DFT results

At the vdW-DF3-opt1 level, Sc3ZnN (P6_3/m, No. 176) shows a calculated band gap of 0.00 eV. At the hybrid DFT (HSE06) level, V4GeTe8 (F-43m, No. 216) shows a calculated band gap of 0.00 eV. At the PBE0 level, ordered Sc0.25Ga0.5Al0.25N (P-42m, No. 111) shows a calculated band gap of 4.51 eV. According to r2SCAN+rVV10, cubic WSnO4 has a calculated band gap of 3.84 eV. Measurements on it find a band gap of 2.6 eV (β, cubic). According to hybrid DFT (HSE06), antiperovskite Mg3NSb ((001) in-plane biaxial strain of +1.6%) has a calculated band gap of 1.26 eV. Measurements on Mg3NSb (Pm-3m) find a smallest direct gap of 1.3 eV (film, 295 K, optical absorption onset). According to HSEsol, CoCuAl2 (Imm2, No. 44) has a calculated band gap of 0.00 eV. At the hybrid DFT (HSE06) level, Bi2Se3 (R-3c, No. 167) shows a calculated band gap of 1.08 eV. In experiments on Bi2Se3 (R-3m), the band gap is 0.29 eV. According to PBEsol+SOC, FeBi2 (I4/mcm, No. 140) has a calculated band gap of 0.00 eV. According to HSE06+D3(BJ), Al2P2Se5S (Cm) has a calculated band gap of 0.99 eV. According to DFT (r2SCAN), ordered Cd0.75Mg0.25Se0.75Te0.25 (P3m1, No. 156) has a calculated band gap of 1.18 eV. At the evGW0@r2SCAN level, ordered Ga0.8Al0.2As0.4Sb0.6 (Imm2, No. 44) shows a calculated band gap of 1.03 eV. At the PBEsol+D3(BJ) level, BeZnSnSiP4 (I-4, No. 82) shows a calculated band gap of 0.83 eV. At the hybrid DFT (HSE06) level, LiAgGa2Te4 (I-4, No. 82) (+2.4% uniaxial strain parallel to [110]) shows a calculated band gap of 1.87 eV. According to r2SCAN+D4, CsAgF2 (R-3m, No. 166) (fixed RbAgF2 cell) has a calculated band gap of 3.26 eV. At the hybrid DFT (HSE06) level, ordered LiMg0.5Hg0.5Sb (P-4m2, No. 115) shows a calculated band gap of 0.73 eV. According to r2SCAN50, MgCd2O3 (P-3m1) has a calculated band gap of 5.19 eV. According to DFT (r2SCAN), LuSc2Sn3O6 (C2/m) has a calculated band gap of 0.00 eV. According to DFT (PBEsol), CsLiMgS2 (I-4m2) has a calculated band gap of 3.21 eV. At the evGW0@r2SCAN level, ordered ZnSn0.5Si0.5Sb0.5P1.5 (P1, No. 1) shows a calculated band gap of 1.56 eV. At the hybrid DFT (HSE06) level, ordered Ba0.5Ca0.5AgAs0.75P0.25 (Cm, No. 8) shows a calculated band gap of 0.63 eV. According to AM05, ordered In0.5Al0.5Bi (R3m, No. 160) (fixed InAlSb2 cell) has a calculated band gap of 0.00 eV. At the WC level, RbK2I3 (P-3m1) shows a calculated band gap of 3.77 eV. According to HSE12s, Ti2SnC (R3m, No. 160) (fixed Ti2GaC cell) has a calculated band gap of 0.00 eV. According to hybrid DFT (HSE06), LaYCo (Immm, No. 71) has a calculated band gap of 0.00 eV.